C4H5F3O3 [P-1], at 6 GPa by HSE06+D3 → computed band gap 6.68 eV
Y3GeN [Pm-3m] by HSE06 → computed band gap 0.00 eV
calcium tin fluoride Ca3SnF2 [Cmcm], at a pressure of 1 GPa by HSE06 → computed band gap 1.51 eV
WRh3 [P63/mmc] by PBEsol → computed band gap 0.00 eV
silver iridium sulfide AgIrS2 [P-3m1] by GW (G0W0 from HSE06) → computed band gap 1.32 eV
Pt-Ru compound PtRu8 [I4/mmm] by WC → computed band gap 0.00 eV
Mg-Au-Ga compound MgAu2Ga [Fm-3m] by PBEsol → computed band gap 0.00 eV
C2HgN2Se2 [C2/m], at a pressure of 0.5 GPa by B1WC → computed band gap 2.86 eV
Zr2TiPd2Si3 [Cmc21] by HSE06 → computed band gap 0.00 eV
C4N5S3 [P-1], -1% uniaxial strain along [010] by LDA → computed band gap 0.00 eV
YbAg2P2 [P-3m1], on the lattice of YbZn2P2 by mBEEF (remark: 4f levels left out) → computed band gap 0.00 eV
SbSeI [P6_3mc] by HSE06+D3 → computed band gap 1.69 eV; vs expt.: SbSeI (Pnma): band gap = 1.71 eV
Nb-V-Ni compound Nb6V5Ni [Immm] by HSE06 → computed band gap 0.00 eV
linzhiite (FeSi2) by HSE06 → computed band gap 0.00 eV; vs expt.: FeSi2 (β, Cmce): band gap = 0.86 eV (77 K, indirect, optical measurements)
ScCrO4 [I41/amd], started as Fddd by PBEsol → computed band gap 0.00 eV
Cs2NiTeO6 [P-3m1], lattice parameters set to Cs2PdTeO6 values by r²SCAN-L → computed band gap 1.13 eV
GeSb2Te4 [R-3m], +4.5% biaxial strain in the (0001) plane by LDA → computed band gap 0.00 eV
Sn2TiSe3Te3 [P3m1] by HSE06 → computed band gap 0.00 eV
C14 TiCr2 [P6_3/mmc], -2.25% equibiaxial strain in (10-10) by LDA → computed band gap 0.00 eV
Ti2MnIr2PdSn2 [P-4m2] by mBEEF → computed band gap 0.00 eV
barium silver aluminum fluoride BaAgAlF6 [P312], at a pressure of 1.5 GPa by HSE06 → computed band gap 5.08 eV
MgS [P63mc] by LDA → computed band gap 3.33 eV
Ca2Pd4As3Sb [P-4m2], on the lattice of Ba2Pd4As3Sb by HSE06 → computed band gap 0.00 eV
sodium gallium selenide NaGaSe2 [Ibam] by HSE06+D3 → computed band gap 2.66 eV
zirconium tin telluride ZrSnTe4 [Cmc2_1], +1.5% strain applied along the [010] axis by B1WC → computed band gap 0.90 eV
UGeSe [I4/mmm], +1.5% strain applied along the [001] axis by PBEsol → computed band gap 0.00 eV
CsCN [Pmmn] by LDA → computed band gap 4.63 eV
RbCdInI4Br2 [C2], +0.75% equibiaxial strain in (001) by HSE06 → computed band gap 2.95 eV
hafnium oxide HfO3 [Cmcm], +1% (010) biaxial strain, out-of-plane dimension fixed by HSE06+D3(BJ) → computed band gap 5.27 eV
C12H4I4Se2S4 [P-1] by HSE06+D3(BJ) → computed band gap 0.24 eV
C12H10Cl2HgN2O4 [P-1], at a pressure of 0.5 GPa by HSE06+D3 → computed band gap 3.40 eV
Ge4SeTe3 [Cm], [010]–[001] shear strain: +1.8% by B1WC → computed band gap 0.84 eV